Calculations on CsKAgSbCl6 [F-43m] with GGA-PBE yield a directionally averaged hole effective mass (harmonic mean) of 0.421 m₀. With GGA-PBEsol, we obtain for an atomically thin sheet of Sb1 Se4 V1 (in-plane uniaxial ε = +0.8%, ⊥ shortest lattice translation) a vacuum work function of 5.3 eV. Calculations on Nb4Co7Ge6 [Im-3m] with SevenNet-0 (machine-learned potential) yield a G$_{VRH}$ of 60.53 GPa, an E$_{Hill}$ of 164.9 GPa, an elastic stiffness constant C$_{11}$ of 288.1 GPa, an elastic stiffness constant C$_{12}$ of 155.0 GPa, an elastic stiffness constant C$_{44}$ of 56.81 GPa and a Poisson's ratio ν$_H$ in the Hill approximation of 0.362. With GGA-PBE, we obtain for tetragonal ordered In$_{0.5}$Al$_{0.5}$P [P-4m2, #115] (uniaxial strain ε = +2% along [001]) a theoretical direct gap E$_g$,dir of 1.665 eV. As measured, In0.5Al0.5P (zincblende random alloy, F-43m) has a smallest direct gap of 2.6 eV (film, low-temperature optical absorption). With PET-OMAD-S (machine-learned potential), we obtain for rhombohedral Bi1 S3 [R3m, #160] a V/N of 25 Å³ per atom. With GFN1-xTB (tight binding), we obtain for monoclinic Pb7 Se1 Te6 [C2/m, #12] a V/N of 29 Å³ per atom. Calculations on cubic Ge1 Ru3 [Pm-3m, #221] with LDA yield a density of states N(E) averaged over approximately E$_F$ ± 0.2 eV of 1.719 states/eV per atom and a ⟨v$_F$⟩ of 2.575 10⁵ m/s. With LDA, we obtain for hexagonal C6 Nb5 [P6$_3$/mcm, #193] a density of states N(E) averaged over approximately E$_F$ ± 0.4 eV of 0.354 states/eV per atom. With LDA (VWN), we obtain for HfPtS4 [P2/m] (-4.5% uniaxial strain along [001]) a directionally averaged hole effective mass (harmonic mean) of 0.505 m₀. With PBE+D3(BJ), we obtain for InGa2AlP4 [P-4m2] (+1.5% uniaxial strain along [001]) a theoretical direct gap E$_g$,dir of 1.427 eV. With PBE+D3(BJ), we obtain for trigonal Mo1 Se1 Te1 [P-3m1, #164] ((0001) plane strained biaxially by -2.4%) an out-of-plane strain normal to (0001) of 1.076 %. Calculations on a sheet of HfSeTe (+6% biaxial strain in its plane) with GGA-PBEsol (remark: doubtful) yield an electron affinity (EA) of 4.7 eV. Calculations on Au2TaNbS6 [Pmc21] with rev-vdW-DF2 yield a formation energy from the elements of -0.7 eV per atom. Calculations on tetragonal C1 I4 Pb4 [I4/mmm, #139] (in the Ca$_4$CI$_4$ lattice) with r²SCAN yield a density of states N(E) averaged over approximately E$_F$ ± 0.2 eV of 0.283 states/eV per atom. With GGA-PBEsol, we obtain for monoclinic C2 Mn1 Nb4 S4 [P2/m, #10] a magnetic moment of 0.1 μB/atom. Calculations on orthorhombic Al1 As1 B1 Sb1 [Pmm2, #25] with r²SCAN yield a ρ of 4.672 g/cm3, a mean nearest-neighbour (NN) spacing of 2.299 Å, a length of lattice vector a of 3.810 Å, a lattice parameter b of 3.859 Å, a unit cell dimension c of 5.667 Å and a ⟨d$_{NN}$⟩ (Al site, 4-fold coordination) of 2.512 Å.